DFT results

[DFT (PBEsol)] rhombohedral Ti3V3MoCo in R-3, No. 148: calculated energy band gap = 0.00 eV
[r2SCAN+D3(BJ)] triclinic C7H7BrN2S in P-1, No. 2, under 3 GPa pressure (remark: doubtful: the cell isn't fully relaxed): volume per atom = 10.0 Å^3/atom; vs experiment: C7H7BrN2S (P-1) at ambient pressure: volume = 11.90 Å³/atom (100 K, diffraction)
[DFT (PBEsol)] tetragonal Pt4NiHg in P4/mmm, No. 123 (remark: doubtful): spin polarization P close to the Fermi level = -17.18 %, spin-orbit-induced magnetic anisotropy energy (positive for an easy axis) = -0.104 meV/atom, magnetocrystalline anisotropy energy density (positive for an easy axis) = -1.116 MJ/m³
[rev-vdW-DF2] hexagonal manganese triiodide (MnI3) in P63/mcm, No. 193, ferromagnetic alignment: volume per atom = 33.5 Å^3/atom
[MS1] orthorhombic Fe4Co3PtB4 in Amm2, No. 38 (remark: doubtful: it includes the strain energy of another functional's geometry): ΔE_f = -0.22 eV per atom
[OFR2] monoclinic ordered Hf0.5Zr0.5SeTe in C2/m, No. 12 (remark: doubtful: it includes the strain energy of another functional's geometry): ΔE_f = -1.17 eV per atom
[HSE06 hybrid DFT] trigonal iron thiogallate, AFM, alternating (10-10) planes: maximum spin magnetic moment on a single atom = 3.511 μ_B
[HSE06 hybrid DFT] Zr2Ti2W3N7 in R3m, on the lattice of Zr2Ti2Cr3N7: calculated energy band gap = 0.00 eV